DFT results

With r²SCAN+rVV10, we obtain for CuBe2GaTe4 (I-42m) a largest eigenvalue of κ_lat (r2SCAN, phonon BTE, T = 300 K) of 22.59 W/mK and an increase in lattice thermal conductivity on isotopic purification at 300 K (dispersion-corrected r2SCAN) of 6.4 %.

Calculations on AuMg11Ba (C2/m, #12) with DFT-r2SCAN yield a net magnetization of 0.0 μB/atom.

Calculations on Ba2NF (R-3m, #166) with DFT-r2SCAN yield a net magnetization of 0.0 μB/atom.

Calculations on Al2SiTe (I-42d, #122) with r²SCAN+rVV10 yield a net magnetization of 0.0 μB/atom.

Calculations on CaGeN (C2/m, #12) with DFT-r2SCAN yield a bulk modulus of 72 GPa.

Calculations on Cu2ZnSiSe2S2 (C2) with AMSET without the carriers' screening of phonons (r²SCAN's bands fitted to HSE06's, with spin-orbit coupling) yield a fraction of electron scattering due to polar phonons in the pure crystal at 600 K of 94 %, an n-type power factor anisotropy at 600 K (AMSET, best-axis peak over worst-axis value at the same doping) of 1.2, a maximum n-type power factor along the best axis at 600 K (AMSET) of 6.1 μW/(cm K²), an electrical conductivity at an electron concentration of 10¹⁹ cm⁻³ and 600 K (AMSET) of 149 S/cm and an electron drift mobility μ computed using AMSET at a carrier density of 10¹⁹ cm⁻³ and 600 K of 93 cm2/V·s.

Calculations on a (114)-oriented surface of Zn2Ni5Si (I4/mmm, #139) with RPBE (remark: on (114), next to Ni) yield a RPBE energy barrier for H2 dissociation from the molecularly adsorbed state of 0.10 eV, an ETS for H2 dissociation in RPBE of -0.02 eV and a RPBE energy of H2 fragments coadsorbed on neighboring sites of -1.22 eV.

With DFT-r2SCAN, we obtain for Cu2ZnGeSe4 (I-4) a calculated energy band gap of 0.3 eV. Experiment gives Cu2ZnGeSe4 (I-4) a band gap of 1.38 eV (powder, diffuse reflectance).

With r²SCAN+rVV10, we obtain for Sc2AsTe (R-3m, #166) a width of the hyperbolic energy window of 0.34 eV, a chroma √(a*² + b*²) of 1, a CIELAB L* of 64, a red–green coordinate a* of 0.00, a b* of -1 and a minimum ħω_p over polarizations of 2.67 eV.

With DFT-r2SCAN, we obtain for Sn2Al2Ca2O9 (Pbcn, #60) a net magnetization of 0.0 μB/atom.

Calculations on La2ZnMnO6 (R-3) with DFT-r2SCAN yield a net magnetization of 0.0 μB/atom.

With DFT-r2SCAN, we obtain for ternary skutterudite Rh2Ge3S3 (R-3, #148) a V/N of 18 Å³ per atom.

With r²SCAN+DMFT at 600 K with a fixed double counting, paramagnetic, from the conductivity under 0.5 eV, we obtain for full-Heusler MnFe2Si a DMFT plasma energy from the partial conductivity sum rule with a cutoff of 0.5 eV of 2.72 eV.

With r²SCAN+U, we obtain for MoCa2O4 (Pbca, #61) a formation energy per atom of -2.8 eV/atom.

With DFT-r2SCAN, we obtain for CaNi2GeAs (I4mm) a lowest principal value of ρe-ph at 300 K from r2SCAN with any correction for spin-orbit interaction of 22.81 μΩ-cm.

Calculations on Pt2Si (I4/mmm) with DFT-PBEsol yield a frequency increase Δω of the highest Raman mode on a linear contraction of 1% of 10.4 cm-1.

With r²SCAN+D4, we obtain for a (010)-oriented surface of ZrAsTe (Immm, #71) a work function Φ of 5.0 eV.

Calculations on ScBi2S4Br (C2/m, #12) with DFT-HSE06 yield a calculated smallest direct gap of 2.63 eV.

With DFT-r2SCAN, we obtain for MnMg4B10 (P6/mmm, #191) an intermediate principal plasma energy normalized to the largest of 1, a solar absorptance αs (flat surface) of 42 %, a light transmittance τv of a layer of thickness 200 nm under daylight illumination of 0.00 %, a negative of the ratio of the real to the imaginary part of the permittivity at 555 nm of 0.00, a reflectance at 555 nm of 44 % and a reflectance contrast between polarisations at 555 nm of 5 points.

With DFT-r2SCAN, we obtain for Ba3Zn2P4 (C2/m) (remark: without scattering by electrons) a κL along a at 300 K (BTE, r2SCAN) of 1.90 W/mK, a b-axis lattice thermal conductivity at 300 K from the Boltzmann transport equation with r2SCAN of 2.46 W/mK, a κL,c(300 K) from DFT (r2SCAN) + phonon BTE of 1.73 W/mK, a lattice contribution to the thermal conductivity at 300 K (directional average, single isotope per element, r2SCAN + BTE) of 2.07 W/mK and a largest eigenvalue of κ_lat (r2SCAN, phonon BTE, T = 300 K) of 2.46 W/mK.

With DFT-r2SCAN, we obtain for MgSn3 (Pm-3m) a formation energy per atom of 0.1 eV/atom.

With r²SCAN's bands fitted to HSE06's (with spin-orbit coupling), we obtain for CuNa2As (Cmcm, #63) a HSE06 band gap of the underlying bands, including spin–orbit coupling of 1.27 eV.

With DFT-r2SCAN, we obtain for ordered NiGe0.5Si0.5 (P21/m, #11) a crystallographic density Dx of 7.18 g/cm³, an energy relative to the most stable decomposition products of 33 meV per atom, a crystal binding energy relative to isolated atoms of 4.83 eV/atom and a DOS at the Fermi level of 0.27 per eV per atom.

With DFT-r2SCAN, we obtain for Ga3Co8Fe4Ge (Pm-3m, #221) a shear elastic modulus of 107 GPa and a Young's modulus E of 274 GPa.

With DFT-r2SCAN, we obtain for a (10-11)-oriented surface of Ta2GeC (P63/mmc, #194) a surface formation energy of 2.2 J/m^2.

With r²SCAN+rVV10, we obtain for the (210) surface of Y4C5 (Pbam) a surface formation energy of 1.5 J/m^2.

Calculations on a (101)-oriented surface of Al2Ni (I4/mmm, #139) (non-spin-polarized) with DFT-r2SCAN yield a surface formation energy of 1.7 J/m^2.

Calculations on AlTaO4 (aluminum orthotantalate) (C2/m, #12) with perturbation theory (r²SCAN) yield an ε∞ (AMSET input) of 3.7.

With DFT-PBEsol, we obtain for TiSnO4 (Cmm2) a formation energy per atom of -2.4 eV/atom.

Calculations on a (0001)-oriented surface of Cd4CaO5 (P-6m2, #187) with DFT-r2SCAN yield a surface formation energy of 0.7 J/m^2.

Calculations on HfBeTe (P4/nmm, #129) with DFT-r2SCAN yield a V/N of 22 Å³ per atom.

Calculations on Cu2SiS3 (Cmc21, #36) with DFT-r2SCAN yield a crystallographic density Dx of 3.99 g/cm³, an energy relative to the most stable decomposition products of 8 meV per atom and a crystal binding energy relative to isolated atoms of 4.09 eV/atom. As measured, Cu2SiS3 (Cmc21) has a density of 3.81 g/cm³ (high-temperature form).